| Crystal | Space group | Case | Theory | Result | experiment |
|---|---|---|---|---|---|
| Li2Y2CdTe5 | #156 | - | HSE06 | calculated Eg 1.14 eV | - |
| RbMgAlF6 | #74 | - | r2SCAN | E_form -3.73 eV/atom | - |
| La3HfSb5 | #193 | - | PBEsol | net magnetic moment μ 0.00 μ_B/atom | - |
| Zr5Os3O | #193 | - | r2SCAN | E_form -0.95 eV/atom | - |
| Ba2LaBiO6 | #225 | - | HSE06 | calculated Eg 3.81 eV | Ba2LaBiO6 (phase not stated): optical gap 1.77 eV (powder, diffuse reflectance) |
| MnIrF6 | R-3 | - | r2SCAN | largest local moment 3.83 μB; FM stabilisation energy against the most favourable competing order 29.4 meV per magnetic atom | - |
| MnInCl3 | #148 | - | r2SCAN+rVV10 | net magnetic moment μ 0.00 μ_B/atom | - |
| beta-dipotassium ditelluride | - | - | r2SCAN+rVV10 | shear modulus 7 GPa; Young's modulus E 19 GPa | - |
| ReNCl5 | P-1 | - | r2SCAN+rVV10 | ρ_calc 3.96 g/cm3; cohesive energy 3.45 eV/atom | - |
| KAcTe2 | R-3m | - | PBEsol | net magnetic moment μ 0.00 μ_B/atom | - |
| Ag2Se (silver selenide) | #84 | - | r2SCAN | volume per atom 24.6 Å³ per atom | Ag2Se (P212121): volume 19.86 Å³/atom (290 K, diffraction) |
| Si2H6S | #102 | - | r2SCAN+rVV10 | ρ_calc 1.15 g/cm3; signed distance to the hull of all other phases (positive above) 16 meV atom⁻¹; cohesive energy 3.09 eV/atom | - |
| TiTaN | P31m | - | r2SCAN | net magnetic moment μ 0.00 μ_B/atom | - |
| Ir2SbAsTe2 | P21 | - | HSE06 | calculated Eg 1.28 eV | - |
| TaS2Cl2 | C2/m | - | r2SCAN+rVV10 | E_form -1.23 eV/atom | - |
| La2Rh5Te3 | #115 | - | r2SCAN | largest local moment 0.78 μB; saturation magnetic polarisation Js 0.15 T; spin polarization ratio at the Fermi energy (absolute value) 17 %; FM stabilisation energy against the most favourable competing order 1 meV per magnetic atom | - |
| FeO2 (iron dioxide) | #61 | - | r2SCAN | ρ_calc 5.41 g/cm3; cohesive energy 4.66 eV/atom; DOS at the Fermi level 0.074 per eV per atom | - |
| Sr2LaOsO6 | P21/c | - | r2SCAN | signed distance to the hull of all other phases (positive above) 6 meV atom⁻¹ | - |
| Th2ZrPt3Sn3 | #8 | - | r2SCAN | E_form -1.14 eV/atom | - |
| LiFeF4 | #148 | - | r2SCAN | volume per atom 10.8 Å³ per atom | - |
| TlBa2NbO6 | Amm2 | - | HSE06 | calculated Eg 0.82 eV | - |
| EuPd2Cd2 | #139 | - | r2SCAN | largest local moment 6.81 μB; saturation magnetic polarisation Js 0.74 T; spin polarization ratio at the Fermi energy (absolute value) 37 %; FM stabilisation energy against the most favourable competing order 4 meV per magnetic atom | - |
| CaMnO3 | R-3 | - | r2SCAN+U | E_form -2.50 eV/atom | CaMnO3 (Pnma): formation enthalpy -1238 kJ/mol (powder) |
| TaCoSi | Pnma | no spin | r2SCAN | E_form -0.68 eV/atom | - |
| C4H8O5S | #8 | - | r2SCAN+D4 | volume per atom 9.5 Å³ per atom | - |
| SmNiBi | F-43m | - | PBEsol | ρ_calc 10.27 g/cm3 | - |
| SrNiGe2As | #107 | - | r2SCAN | ρ_calc 6.34 g/cm3; signed distance to the hull of all other phases (positive above) 103 meV atom⁻¹; cohesive energy 3.95 eV/atom; DOS at the Fermi level 0.17 per eV per atom | - |
| ThCr2Si2-type TlCo2S2 | #139 | - | r2SCAN | E_form -0.38 eV/atom | - |
| BiCdO2Cl | P21/m | - | r2SCAN+rVV10 | E_form -1.43 eV/atom | - |
| K3La3Te2S4 | #164 | - | r2SCAN+rVV10 | E_form -2.03 eV/atom | - |
| Rb2PtC2 | #164 | - | HSE06 | calculated Eg 1.79 eV | - |
| PbI2 (lead iodide) | #137 | - | PBE | volume per atom 43.5 Å³ per atom | PbI2 (R-3m): volume 41.84 Å³/atom (diffraction) |